First-principles data

SrCa2Te3 [Immm] was studied in HSE06 hybrid DFT, where its electronic permittivity equals 5.60, its refractive index equals 2.37, its birefringence equals 0.001, its reflectance below the gap equals 0.165 and its electronic polarisability equals 29.2 Å³ per formula unit.
GaGeO3 [P-31m] was studied in r2SCAN meta-GGA, where its electronic permittivity equals 3.71, its ionic permittivity equals 5.40, its refractive index equals 1.93, its birefringence equals 0.077, its reflectance below the gap equals 0.100 and its electronic polarisability equals 7.04 Å³ per formula unit.
Within r²SCAN and HSE06, Y2CuO4 [Cmce] is found to have an electronic permittivity of 4.46, an ionic permittivity of 9.84, a refractive index of 2.11, a birefringence of 0.261, a reflectance below the gap of 0.128 and an electronic polarisability of 11.2 Å³ per formula unit.
Measurements on BaAl2O(BO3)2 (R32) find an electronic permittivity of 2.3 (along c, square of the refractive index at the longest measured wavelength). Within HSE06 hybrid DFT, BaAl2O(BO3)2 [R32] is found to have an electronic permittivity of 2.35, a refractive index of 1.53, a birefringence of 0.075, a reflectance below the gap of 0.044 and an electronic polarisability of 13.2 Å³ per formula unit.
Within HSE06 hybrid DFT, La3Y13O24 [C2] is found to have an electronic permittivity of 3.60, a refractive index of 1.90, a birefringence of 0.003, a reflectance below the gap of 0.096 and an electronic polarisability of 68.9 Å³ per formula unit.
Within r2SCAN meta-GGA, CaTi(BO3)2 [R-3] is found to have an electronic permittivity of 3.81, an ionic permittivity of 10.6, a refractive index of 1.95, a birefringence of 0.217, a reflectance below the gap of 0.104 and an electronic polarisability of 12.1 Å³ per formula unit.
RbAlF4 [P4/mmm] was studied in HSE06 hybrid DFT, where its electronic permittivity equals 1.97, its refractive index equals 1.40, its birefringence equals 0.012, its reflectance below the gap equals 0.028 and its electronic polarisability equals 4.89 Å³ per formula unit.
Within HSE06 hybrid DFT, Si2SeS3 [Cm] is found to have an electronic permittivity of 4.02, a refractive index of 2.00, a birefringence of 0.382, a reflectance below the gap of 0.112 and an electronic polarisability of 18.2 Å³ per formula unit.
Within r²SCAN+U and HSE06, GeMoO4 [I4_1md] is found to have an electronic permittivity of 6.92, an ionic permittivity of 10.6, a refractive index of 2.63, a birefringence of 0.219, a reflectance below the gap of 0.202 and an electronic polarisability of 9.93 Å³ per formula unit.
ZnSb2F12 [P-1] was studied in r²SCAN and r²SCAN+rVV10, where its electronic permittivity equals 2.23, its ionic permittivity equals 2.76, its refractive index equals 1.49, its birefringence equals 0.004, its reflectance below the gap equals 0.039 and its electronic polarisability equals 13.3 Å³ per formula unit.
In the lab, PbSe (Fm-3m) shows an electronic permittivity of 25.2 (rock-salt) and a refractive index of 4.74 (at 10420 nm). Within HSE06 hybrid DFT, rock-salt PbSe is found to have an electronic permittivity of 16.6, a refractive index of 4.07, a birefringence of 0.000, a reflectance below the gap of 0.367 and an electronic polarisability of 11.6 Å³ per formula unit.
LaCu3Co4O12 [Im-3] was studied in r²SCAN+U, where its electronic permittivity equals 9.54, its ionic permittivity equals 4.16, its refractive index equals 3.09, its birefringence equals 0.000, its reflectance below the gap equals 0.261 and its electronic polarisability equals 32.3 Å³ per formula unit.